Computed values

At the DFT (LDA) level, ScAuAg (space group I4mm, #107) shows a V/N of 17 Å³/atom. According to DFT-PBEsol, ErScO2 (space group R-3m, #166) has a V/N of 16 Å³/atom. At the DFT (LDA) level, CeHI2 (space group P6_3/mmc, #194) shows a V/N of 27 Å³/atom. As measured, CaMg2Sb2 (P-3m1) has a volume of 28.51 Å³/atom (diffraction). At the DFT (r2SCAN) level, CaMg2Sb2 (space group P-3m1) shows a V/N of 29 Å³/atom.